Simulation summary

Q: What does PBEsol give for the monoclinic Sb2AsS2(110) surface (C2/m, monoclinic) (3.7-Å-thick slab)?
A: The surface energy is 0.44 J/m2.

Task: estimate the PBE+D3(BJ) result for monoclinic WMoS2Te2 (Pm, monoclinic).
Answer: average spacing between adjacent layers 6.484 Å

Task: estimate the vdW-DF-cx result for the hexagonal Mn3Ir(0001) surface (P63/mmc, hexagonal) (6.0-Å-thick slab) (remark: doubtful: it includes the strain energy of another functional's geometry).
Answer: surface energy 3.39 J/m2

Task: estimate the PBEsol result for the Zn_Ga defect in A15 Nb3Ga (Pm-3n, cubic) (1 of 8 replaced).
Answer: a 5.114 Å, doped-site bond distance d_avg, averaged over the 12 nearest neighbours 2.864 Å and relative change in volume per atom -0.091 %

Q: What does HSE06@PBE give for Zn4SSeTe2 (P3m1)?
A: The calculated VBM–CBM gap is 1.31 eV.

Q: What does PBE give for monoclinic Zr2GeSiO8 (Pm, monoclinic)?
A: The cell volume per atom is 11.0 Å3/atom.

Q: What does PBE+D3(BJ) give for Bi substituting for Ti in TiSnS4 (P2/m) (1 in 4)?
A: The density of states N(E) averaged over approximately EF ± 0.4 eV is 0.240 states/eV per atom.

Task: estimate the vdW-DF2 result for a nanosheet of orthorhombic SiP2 (Pbam, orthorhombic) (3 ML).
Answer: calculated VBM–CBM gap 1.11 eV
As measured, bulk SiP2 (Pbam) has an optical gap of 1.89 eV (300 K, optical absorption).

Q: What does MACE-MPA-0 (machine-learned potential) give for the Ba_i[0] defect in orthorhombic BaPbZr2O6 (Amm2, orthorhombic) (30-atom supercell, elemental reference states)?
A: The formation enthalpy is 0.45 eV.

Q: What does PBE give for the (11-20) surface of AgCuCl2 (P3m1) (5.9 Å film)?
A: The average nearest-neighbor distance is 2.333 Å, the height difference between the highest and lowest nuclei in the film is 4.495 Å and the shortest nearest-neighbor distance is 2.248 Å.

Q: What does PBE give for Ba6HfTiO10 (I-42m) (remark: doubtful: the cell and its end members may not have kept one structure)?
A: The energy relative to the composition-weighted average of Ba3TiO5 and Ba3HfO5 in their I4/mcm forms is 4.468 meV/atom.

Task: estimate the MACE-MPA-0+D3(BJ) (machine-learned potential) result for monoclinic Mg4ZnO5 (C2/m, monoclinic).
Answer: polycrystalline shear modulus in the Voigt-Reuss-Hill approximation 109.2 GPa, VRH Young's modulus 267.4 GPa, ν (Hill average) 0.225, isotropic aggregate VP 8.488 km s⁻¹, shear sound speed (polycrystalline) 5.058 km s⁻¹ and Debye temperature from elastic constants 788.8 K

Q: What does r²SCAN give for the V_Ta[0] defect (site 3 of 3) in monoclinic ZrTa2C3 (P2/m, monoclinic) (24-atom supercell, elemental reference states)?
A: The formation enthalpy is 5.73 eV.

Task: estimate the PBE result for the (100) surface of Cu2Zn (C2/m) (7.9 Å film).
Answer: density of states N(E) averaged over approximately EF ± 0.2 eV 0.271 states/eV per atom

Q: What does LDA give for In substituting for Si (site 1 of 3) in 6H-SiC (P63mc) (1 in 24) (remark: doubtful: it includes the strain energy of another functional's geometry)?
A: The energy of substitution is 4.31 eV.

Task: estimate the AM05 result for orthorhombic BaSrZr2O6 (Amm2, orthorhombic).
Answer: formation energy from the elements -3.40 eV per atom